Simulation summary

* orthorhombic Cd3Se2S [Cmc21]: HSE06 hybrid DFT calculated least direct gap 1.75 eV, calculated band gap with spin-orbit coupling 1.64 eV
* monoclinic AgMgInSe3 [Cm]: HSE06 hybrid DFT calculated least direct gap 1.23 eV
* triclinic BaSc2(SeO3)4 [P-1]: r2SCANh calculated least direct gap 5.45 eV, density 4.07 g/cm³, energy above competing phases -21 meV/atom
* monoclinic Sr3TeO6 [P21/c]: HSE06 hybrid DFT calculated least direct gap 5.33 eV, calculated band gap with spin-orbit coupling 5.15 eV
* PbGa2O5 [Cmcm]: r2SCANh calculated least direct gap 2.41 eV, density 7.19 g/cm³, energy above competing phases 95 meV/atom
* trigonal ZnTiN2 [P3m1]: HSE06 hybrid DFT calculated least direct gap 2.49 eV
* orthorhombic ZnSiAsP [I212121]: HSE06 hybrid DFT calculated least direct gap 1.87 eV
* trigonal LaHfSbO6 [P312]: r2SCANh calculated least direct gap 5.11 eV, density 6.88 g/cm³, energy above competing phases 38 meV/atom
* LiMnVO4 [Cmcm]: r2SCAN+U calculated least direct gap 2.58 eV
* Mg2Ga2S5 [P-3m1]: HSE06 hybrid DFT calculated least direct gap 2.29 eV
* orthorhombic SrB4O7 [Pmn21]: HSE06 hybrid DFT calculated least direct gap 9.59 eV, calculated band gap with spin-orbit coupling 9.22 eV [experiment: optical gap = 10.33 eV (orthorhombic Pmn21, optical absorption edge)]
* BaCaCoN2 [C2/m]: HSE06 hybrid DFT calculated least direct gap 1.62 eV
* orthorhombic LaIrO3 [Pnma]: HSE06 hybrid DFT calculated least direct gap 2.30 eV
* triclinic RbH3P2O6 [P-1]: HSE06 hybrid DFT calculated least direct gap 7.53 eV
* triclinic BaSi7P10 [P1]: HSE06 hybrid DFT calculated least direct gap 1.44 eV
* orthorhombic MgGa2SiN4 [Pmn21]: HSE06 hybrid DFT calculated least direct gap 4.54 eV, density 4.69 g/cm³, energy above competing phases 5 meV/atom
* orthorhombic Rb2SiAs2 [Ibam]: HSE06 hybrid DFT calculated least direct gap 2.02 eV, density 3.54 g/cm³, energy above competing phases -104 meV/atom
* tetragonal CuAl2PSe2 [I-4m2]: HSE06 hybrid DFT calculated least direct gap 2.08 eV, density 3.96 g/cm³, energy above competing phases 11 meV/atom
* monoclinic In2Ge2O7: HSEsol calculated least direct gap 4.00 eV, density 5.80 g/cm³, energy above competing phases 6 meV/atom [experiment: band gap = 4.43 eV]
* orthorhombic ZnSiN2: HSE06 hybrid DFT calculated least direct gap 5.16 eV, density 4.90 g/cm³, energy above competing phases -184 meV/atom
* rock-salt PbTe [Fm-3m]: HSE06+D3 calculated least direct gap 1.02 eV, density 8.53 g/cm³, energy above competing phases -241 meV/atom [experiment: smallest direct gap = 0.32 eV (rocksalt, 300 K), density = 8.16 g/cm³ (300 K)]
* akimotoite (MgSiO3): HSE06 hybrid DFT calculated least direct gap 8.25 eV [experiment: MgSiO3 (enstatite, Pbca): band gap = 8.8 eV (300 K, normal-incidence specular reflectance)]
* calcium ferrite-type MgAl2O4: HSE06 hybrid DFT calculated least direct gap 7.14 eV
* monoclinic Pb3(BO3)2 [C2/m]: HSE06 hybrid DFT calculated least direct gap 3.95 eV